crystal	theory	calculated band gap [eV]	measured
cubic perovskite CsCdBr3	r2SCAN meta-GGA	1.40	CsCdBr3 (P63/mmc): optical gap = 4.1 eV (experimental value quoted from earlier work)